DFT results

| Formula | Symmetry | Case | experiment | Theory | Remark | Result |
|---|---|---|---|---|---|---|
| Ag2HgSiSe3Te | Cm | +1.5% biaxial strain in the (010) plane, other dimensions held | - | HSE06 | - | calculated Eg^dir 0.814 eV; strain energy per atom 3.904 meV/atom; mean in-plane normal stress in the tension-positive convention 1.559 GPa |
| NiTa₂TiSi₄ | Pmm2 | pressurized to 1.5 GPa | - | PBEsol | - | volume per atom 14 Å^3/atom |
| K2SrPbSn2O7 | P3 | - | - | SevenNet-0 (machine-learned potential) | - | volume per atom 22 Å^3/atom |
| Sc5Sb4S | I4/m | - | - | PET-OMat-S (machine-learned potential) | - | bulk modulus B0 68 GPa |
| CsBr₃ | R3̄m | - | - | MACE-MPA-0 (machine-learned potential) | - | volume per atom 60 Å^3/atom |
| Al₅In₂P₃Sb₄ | R3m | - | - | PBEsol | - | heat of formation -0.2 eV/atom |
| orthorhombic NiGe | Pnma | uniaxial strain ∥ [001]: -1.5% | - | PET-OMAD-S (machine-learned potential) | - | strain energy per atom 1.015 meV/atom; uniaxial stress (tension positive) -1.603 GPa |
| NiTi₃S₆ | R3̄ | uniaxial strain ∥ [11̄00]: -1.5% | unstrained NiTi3S6 (R-3): volume = 16.95 Å³/atom (diffraction) | GFN1-xTB (tight binding) | doubtful: it relaxed to a cell whose proportions differ from the given one's by over 8% | volume per atom 17 Å^3/atom |
| CoNi4Ag3 | P4mm | - | - | MVS | - | calculated band-gap energy 0.0 eV |
| Sn₃Zn₆In₂Sr₄Ge₅ | Fmm2 | under biaxial strain of +1.5% in the (001) plane | - | HISS | - | calculated band-gap energy 0.0 eV |
| W₃HfN₄ | C2/m | - | - | PET-MAD-S 1.6 (machine-learned potential) | - | polycrystalline shear modulus in the Voigt-Reuss-Hill approximation 191.1 GPa; E_VRH 475.2 GPa; Hill-averaged Poisson ratio 0.243; speed of sound (longitudinal, polycrystalline) 6.016 km/s; polycrystalline shear wave velocity 3.504 km/s; elastic Debye temperature θD 528.8 K |
| CdHg₂La | Fm3̄m | - | - | PET-MAD-S 1.6 (machine-learned potential) | - | polycrystalline shear modulus in the Voigt-Reuss-Hill approximation 18.23 GPa; E_VRH 49.99 GPa; single-crystal elastic constant C11 84.71 GPa; single-crystal elastic constant C12 54.36 GPa; single-crystal elastic constant C44 20.61 GPa; Hill-averaged Poisson ratio 0.371 |